Simulation summary

When CsCl-type NH$_{4}$Cl [P-43m] is calculated with r2SCAN+rVV10, the mean atomic volume is 9.1 Å³ per atom.
We ran RPBE on double perovskite WCoBa$_{2}$O$_{6}$ and found that its mean atomic volume is 14.0 Å³ per atom. In experiments on WCoBa2O6 (Fm-3m), the volume is 13.30 Å³/atom (diffraction).
We ran PET-OMATPES (a learned potential that was trained on r2SCAN), at its own relaxed structure and not DFT's on Cr3B4 [Immm] and found that its mean atomic volume is 7.9 Å³ per atom. In the lab, it shows a volume of 8.20 Å³/atom (diffraction).
When trigonal SbI$_{3}$ is calculated with r2SCAN+D4, the mean atomic volume is 42.2 Å³ per atom. Measurements on SbI3 (R-3) find a volume of 42.20 Å³/atom (diffraction).